Calculated properties

| Compound | Space group | Case | Functional | Remark | Result | measured |
|---|---|---|---|---|---|---|
| NbTa₂PS₁₀ | #25 | at a pressure of 1 GPa | r2SCAN | doubtful: the cell's symmetry or starting geometry may have kept it from a lower structure | cell volume per atom 22.3 Å3/atom | - |
| AuAgPd₂ | #225 | - | EAM (force field) | - | single-crystal elastic constant C11 143.3 GPa; single-crystal elastic constant C12 155.8 GPa; single-crystal elastic constant C44 70.94 GPa | - |
| Co2AgPd | P-6m2 | -1.6% uniaxial strain along [1-100] | PBE | - | cell volume per atom 13.9 Å3/atom | - |
| Os₂Bi₂O₇ pyrochlore | - | - | r2SCAN | - | cell volume per atom 12.7 Å3/atom | - |
| W₃Ta₂ | #69 | [100] axis strained uniaxially by -1% | EAM (force field) | - | cell volume per atom 16.6 Å3/atom | - |
| In₂Pt₁₀CS | #47 | - | LDA (VWN) | - | density of states within about 0.4 eV of the Fermi energy 0.396 states/eV per atom | - |
| W4Se5S3 | Cm | - | PBE+D3(BJ) | - | lattice constant a 25.77 angstrom; b 3.232 angstrom; unit cell dimension c 5.587 angstrom; density ρ 8.946 g/cc; mean nearest-neighbor separation 2.458 angstrom; angle between the a and c axes of the conventional cell 101.9 deg | - |
| VRuO₄ | #65 | (001)-plane biaxial strain: +0.5% | PBEsol | - | lattice constant a 6.553 angstrom; b 6.654 angstrom; unit cell dimension c 2.735 angstrom; density ρ 6.015 g/cc; mean nearest-neighbor separation 1.906 angstrom; minimum first-shell distance around V 1.894 angstrom | - |
| PtFe₇ | #65 | - | MACE-MPA-0 (machine-learned potential) | - | lowest zone-centre optic mode frequency (negative when imaginary) 106.2 1/cm | - |
| BiAs₃Se₂Te₄ | #44 | in the BiSb₃Se₂Te₄ lattice | r2SCAN | - | computed band gap 0.00 eV | - |
| Zr₃N | #167 | - | MACE-MPA-0 (machine-learned potential) | - | cell volume per atom 18.2 Å3/atom | - |
| ZrHf₄C₄N | #160 | - | PBE | - | density of states within about 0.2 eV of the Fermi energy 0.157 states/eV per atom | - |
| AlGaCu₂O₄ | #164 | +2.4% biaxial strain parallel to (0001), zero out-of-plane strain | PBEsol | - | static dielectric constant 10.2 | - |
| CdI2-type SnSe₂ | - | [1-100]–[11-20] shear strain: +1.5% | PBE+D3 | - | strain energy 0.697 meV per atom; shearing stress 0.553 GPa | - |
| Ga₂ScBP₄ | #6 | - | GLLB-SC | doubtful | electron effective mass 0.51 m_0 | - |
| Ni₃CoSi₈ | #166 | [1-100]–[11-20] shear strain: +1.12% | PBE | - | mean nearest-neighbor separation 2.319 angstrom; minimum first-shell distance around Si 2.286 angstrom | - |
| Hf₂CN | #166 | [0001] axis strained uniaxially by +1.5% | PBEsol | - | lattice constant a 3.212 angstrom; unit cell dimension c 31.95 angstrom; density ρ 13.37 g/cc; mean nearest-neighbor separation 2.259 angstrom; minimum first-shell distance around N 2.255 angstrom; longest N bond length in the first coordination shell 2.320 angstrom | - |
| CsSnI2Br | Imma | Imma order | r2SCAN | - | cell volume per atom 45.3 Å3/atom | - |
| SnZrTe₄ | #156 | (0001)-plane biaxial strain: +1.6% | PBE+D3(BJ) | - | cell volume per atom 30.9 Å3/atom | - |
| Pb₄PtRh | #67 | - | MACE-MPA-0 (machine-learned potential) | - | cell volume per atom 23.7 Å3/atom | - |
| RuPt₅Ge₂Si | #6 | (100)-plane biaxial strain: -1% | r2SCAN | - | computed band gap 0.00 eV | - |
| SrSi₂ | #213 | (111)-plane biaxial strain: -4.5% | r2SCAN | - | cell volume per atom 21.8 Å3/atom | unstrained SrSi2 (P4132): volume = 23.26 Å³/atom (diffraction) |
| HfGeSi₂O₈ | #119 | (001)-plane biaxial strain: +1.6% | PBE0@PBE | - | computed min. direct gap 3.489 eV | - |
| Ge₃Si | #12 | +3% strain along [001], no Poisson relaxation | MACE-MPA-0 (machine-learned potential) | without LO-TO splitting | ω_max(Γ) 389 1/cm | - |
| SbP | - | two-dimensional crystal | r2SCAN | - | CBM depth below vacuum 3.69 eV | - |
| TiHf₃O₈ | #71 | - | PET-OMAD-S (machine-learned potential) | - | cell volume per atom 11.8 Å3/atom | - |
| GeSi₇ | #215 | - | GFN1-xTB (tight binding) | - | computed band gap 0.23 eV | - |
| Si₂GeO₆ | #21 | +2.25% biaxial strain parallel to (001), zero out-of-plane strain | PBEsol | - | electron effective mass 0.53 m_0 | - |
| Sn₂SbVO₆ | #38 | - | r2SCAN | doubtful | hole eff. mass (directional harmonic avg.) 0.458 m_0 | - |
| Ge₂Ga₂Se₅ | #164 | - | rSCAN | - | density of states within about 0.2 eV of the Fermi energy 0.143 states/eV per atom | - |
| GeSnO₃ | #221 | - | PET-MAD-S 1.6 (machine-learned potential) | - | arithmetic mean of the Voigt and Reuss shear moduli 79.00 GPa; E_VRH 206.8 GPa; single-crystal elastic constant C11 329.5 GPa; single-crystal elastic constant C12 105.2 GPa; single-crystal elastic constant C44 62.28 GPa | - |
| GaIn₃Se₃S | #156 | - | r²SCAN+D3(BJ) | - | computed band gap 0.96 eV | - |